[DFT-r2SCAN] CaYIr₃Zn (R3m, No. 160): theoretical energy band gap = 0.00 eV
[DFT-PBEsol] La₄In₃ (R3̄, No. 148): theoretical energy band gap = 0.00 eV
[DD-RSH-CAM with spin-orbit coupling] GeSi5 (Pmma): theoretical energy band gap = 0.93 eV
[r2SCANh] Rh2O3(II)-type indium(III) oxide: theoretical energy band gap = 2.44 eV; vs experimental value: In2O3 (Ia-3): band gap 2.95 eV (ceramic, diffuse reflectance)
[DFT-HSE06] TeS₂O₈ (C2, No. 5): theoretical energy band gap = 5.00 eV
[DFT-HSE06] Ga2Ge2O7 (C2/m): theoretical energy band gap = 4.48 eV
[r2SCAN+D4] mercury(II) metavanadate (C2/m, No. 12): theoretical energy band gap = 2.32 eV
[DFT-PBEsol] Ti₂Nb₆B (Cmcm, No. 63): theoretical energy band gap = 0.00 eV
[DD-RSH-CAM with spin-orbit coupling] Sb(BO₃)(TeO₃) (P1̄, No. 2): theoretical energy band gap = 5.47 eV
[r2SCAN+rVV10] huntite-type YGa3(BO3)4 (R32): theoretical energy band gap = 5.60 eV
[DFT-HSE06] LiVN₂ (I4̄2d, No. 122): theoretical energy band gap = 2.26 eV
[PBE0] Cs₂Rb₃KTa₂O₈ (R3, No. 146): theoretical energy band gap = 5.65 eV
[an optimally tuned hybrid] 8H-SiC (P63mc): theoretical energy band gap = 2.99 eV; vs experimental value: band gap 2.86 eV (8H, indirect, exciton gap)
[DFT-r2SCAN] Ga4V2O11 (P21/c): theoretical energy band gap = 3.02 eV
[DFT-HSE06] Hf₆Ni₅Sb₈ (I4̄, No. 82): theoretical energy band gap = 0.24 eV
[r2SCAN+rVV10] zinc(II) selenide (P4₂/mnm, No. 136): theoretical energy band gap = 2.01 eV; vs experimental value: ZnSe (F-43m): band gap 2.8 eV (bulk)